CsKCd2As2 [P4mm, no. 99], cell parameters taken from RbKCd2As2 by HSE06 -> calculated smallest direct gap 1.120 eV
ordered Hf0.75Zr0.25Se2 [P-3m1, no. 164], at a pressure of 1 GPa by HSE06 -> calculated smallest direct gap 1.760 eV
LaN [I-43m], on the lattice of LaO by PBEsol -> calculated smallest direct gap 0.729 eV
Ca3Mg2Cu2As4 [P-3m1, no. 164], cell parameters taken from Sr3Mg2Cu2As4 by HSE06 -> calculated smallest direct gap 0.871 eV
MgLi2SiTe4 [I-42m, no. 121] by HSE06 -> calculated smallest direct gap 2.287 eV
Ca2CdWO6 [R3] by r2SCAN -> calculated smallest direct gap 3.718 eV
SrPbMgO2ICl [Cm, no. 8], cell parameters taken from SrPbCdO2ICl by MGGAC -> calculated smallest direct gap 3.776 eV
ZrAgIn [F-43m, no. 216] by HSE06 (remark: doubtful: the gap is so narrow that the bands may be crossed or inverted) -> calculated smallest direct gap 0.250 eV
BeS [P-3m1, no. 164] by N12 -> calculated smallest direct gap 4.969 eV
As2Se3 [C2/m, no. 12], uniaxially strained by -0.5% along [010] by PBEsol+D3(BJ) (remark: doubtful: the gap is so narrow that the bands may be crossed or inverted) -> calculated smallest direct gap 0.426 eV [experimental value: unstrained As2Se3 (phase not stated): smallest direct gap = 2.2 eV (single crystal, optical absorption and photoconduction)]
LiAlF4 [Cmmm, no. 65] by HSE06 -> calculated smallest direct gap 10.15 eV
GeSb2S4 [R-3m, no. 166], -1% equibiaxial strain in (0001) by SCAN -> calculated smallest direct gap 0.619 eV
BaAgAuTe2 [Cmme] by B1WC -> calculated smallest direct gap 1.542 eV
titanite-type CaGe2O5 [C2/c], +2% biaxial strain in the (001) plane, other dimensions held by PBEsol+D3(BJ) -> calculated smallest direct gap 2.361 eV
KTlH2F4 [I422, no. 97] by HSE06 -> calculated smallest direct gap 6.568 eV
Sn3TeSe5 [R3] by DD-r2SCANH -> calculated smallest direct gap 1.207 eV
CsKAg2Te2 [P-3m1, no. 164] by HSE06 -> calculated smallest direct gap 1.498 eV
LaScNb2O8 [I-4, no. 82] by DD-RSH-CAM -> calculated smallest direct gap 6.488 eV
RbLiZrF6 [P312] by HSE06 -> calculated smallest direct gap 9.418 eV
YAlO3 [R-3c, no. 167] by LDA -> calculated smallest direct gap 5.021 eV
Ga2AlAs3 [I-4m2, no. 119] by PBEsol+D3(BJ) -> calculated smallest direct gap 0.996 eV
K4Ta3NbO12 [Im-3m] by PBEsol -> calculated smallest direct gap 1.993 eV
Sc2InN3 [P-3m1], at 8 GPa by r2SCAN -> calculated smallest direct gap 2.484 eV
CaPdO3 [R-3, no. 148] by LDA -> calculated smallest direct gap 1.264 eV
KNaZn2P2 [P4mm, no. 99], cell parameters taken from RbNaZn2P2 by r2SCAN -> calculated smallest direct gap 0.916 eV
Cs2KRhF6 [Fm-3m] by PBE0 -> calculated smallest direct gap 5.239 eV
GaAl5PAs5 [P3m1], +2.4% biaxial strain in the (0001) plane, other dimensions held by HSE06 -> calculated smallest direct gap 1.812 eV
MgO [Fm-3m, no. 225], uniaxially strained by +1.6% along [110] by PBE0 -> calculated smallest direct gap 7.055 eV [experimental value: unstrained MgO (Fm-3m): band gap = 7.8 eV]
SrSnSe2 [R-3m, no. 166] by evGW@r2SCAN -> calculated smallest direct gap 1.736 eV
ZrPb2S5Se [P3m1, no. 156] by HISS -> calculated smallest direct gap 1.245 eV
Ge7STe6 [R-3m, no. 166], cell parameters taken from Sn7STe6 by HSE06 -> calculated smallest direct gap 1.052 eV
SrCO3 [R3m, no. 160] by PBE0-1/3 -> calculated smallest direct gap 8.084 eV